DFT results

compound	space group	system	method	remark	result	measured
MnNiAs	P-62m, No. 189	-	r2SCAN	-	bulk elastic modulus 118 GPa	-
ThPt2Si2 (100)	P4/nmm, No. 129	-	r2SCAN	-	work function Φ 4.1 eV	-
Gd4Si3S12	P21/c, No. 14	-	r2SCAN	the magnetic order is undecided	largest atomic magnetic moment 6.99 μ_B; saturation magnetic polarisation Js 0.37 T; lowest energy among non-FM spin configurations, referenced to FM 0.0 meV per magnetic atom	-
CaMg2Bi2	P-3m1, No. 164	-	r2SCAN	-	E_f -0.7 eV atom⁻¹	-
TiW2O8	P2/c	(010) surface	r2SCAN	-	VBM depth below vacuum 9.0 eV	-
PdGe2 (010)	Pnnm, No. 58	-	r2SCAN	-	surface formation energy 0.9 J m⁻²	-
orthorhombic PdSe2	Pbca	(001) surface, slab: large	the study of adsorption in BEEF-vdW (on RPBE's structures)	-	BEEF-vdW ensemble spread of the O* binding energy 0.19 eV; σ(E_ads) of CO from the BEEF-vdW ensemble 0.04 eV; BEEF-vdW ensemble uncertainty in the adsorption energy difference between O and CO 0.19 eV	-
CaGeSe2	P21/c, No. 14	-	r2SCAN+rVV10, without spin-orbit coupling, at 300 K	-	electron density-of-states effective mass 0.49 m₀; valence-band DOS effective mass 0.39 m₀	-
La5CS4	I4/m, No. 87	-	r2SCAN+rVV10	-	volume per atom 25 A^3/atom	-
Ba(OH)2·3H2O	Pnma, No. 62	-	r2SCAN	-	elongation of the equilibrium morphology 1.19; flatness of the minimum-surface-energy crystal shape 1.033; percentage area of the main crystallographic form in the equilibrium habit 35 %; Wulff-averaged surface energy 0.30 J m⁻²; formation energy at a particle size of 5 nm -1.361 eV atom⁻¹; Wulff crystal sphericity 0.88	-
Mg2Rh3Zn	Cmmm	-	r2SCAN	-	magnetic moment 0.0 μB per atom	-
SiTe	R3m	(11-26) surface	r2SCAN+rVV10	-	surface formation energy 0.4 J m⁻²	-
Ca3Ag3Ga8 (112)	Immm, No. 71	-	r2SCAN	-	work function Φ 3.6 eV	-
Ba2Bi2O5	P21/c, No. 14	-	HSE06+D3	-	calculated E_gap 2.9 eV	-
La2Pd4Zn5	Fmmm	-	r2SCAN	-	bulk elastic modulus 99 GPa	-
rhombohedral Bi2Te3	R-3m	-	r2SCANh	-	volume per atom 36 A^3/atom	volume = 33.95 Å³/atom (diffraction)